Computed values

Crystal, Symmetry, Case, experiment, Method, Remark, Resistivity ρ at 300 K [micro-ohm cm]
orthorhombic CaScNi2Al4, Amm2, using the YScNi2Al4 cell parameters, -, r2SCAN meta-GGA, -, 22
tetragonal TaMoCo6, P4/mmm, -, -, DFT (PBEsol), -, 14
cubic Zr6PdSb, Pm-3, -, -, DFT (PBEsol), -, 55
tetragonal TaAuAg, P4/nmm, -, -, r2SCAN meta-GGA, -, 11
tetragonal Sc3Al, I4/mmm, using the Sc3Ga cell parameters, -, DFT (PBEsol), -, 52
TiNbZn, Imm2, -, -, DFT (PBEsol), -, 27
TiHfNiAu, P4mm, on the lattice of TiTaNiAu, -, DFT (PBEsol), -, 16
HfGe, Fm-3m, -, "HfGe (Pnma): resistivity = 160 μΩ cm (polycrystal, 293 K, four-probe)", r2SCAN meta-GGA, doubtful: two programs disagree under PBEsol, 24
tetragonal Ni2CuTi, I4/mmm, -, -, DFT (PBEsol), -, 11
Y3Mg2Al, P4/mmm, -, -, DFT (PBEsol), -, 83
orthorhombic Hf3CN2, Immm, -, -, DFT (PBEsol), -, 11
trigonal Nb6CN5, P-31m, -, -, DFT (PBEsol), -, 19
Ba3Sr, P4/mmm, -, -, r2SCAN meta-GGA, -, 46
orthorhombic TaTiMo2, Cmmm, using the TaWMo2 cell parameters, -, DFT (PBEsol), -, 18
tetragonal ScPt2In, I-4m2, -, -, DFT (PBEsol), -, 14
tetragonal Cu2Rh3Al5, P4/mmm, -, -, DFT (PBEsol), -, 9
ScMoC2, P63/mmc, -, -, DFT (PBEsol), doubtful, 100
AuZnAl4, I41/amd, -, -, r2SCAN meta-GGA, -, 7
trigonal Co2Al2Ge, P-3m1, -, -, r2SCAN meta-GGA, -, 11
tetragonal Zn2NiCu, P4/mmm, -, -, r2SCAN meta-GGA, -, 5
hexagonal SrAgSb, P-6m2, -, -, DFT (PBEsol), doubtful, 82
tetragonal BaAgAl6, P4/mmm, -, -, r2SCAN meta-GGA, -, 20
trigonal Zr6CN5, P-31m, using the Nb6CN5 cell parameters, -, DFT (PBEsol), -, 13
rock-salt zirconium mononitride, Fm-3m, +2.4% uniaxial strain parallel to [001], "unstrained ZrN (fcc, Fm-3m): resistivity = 21 μΩ cm", r2SCAN meta-GGA, -, 16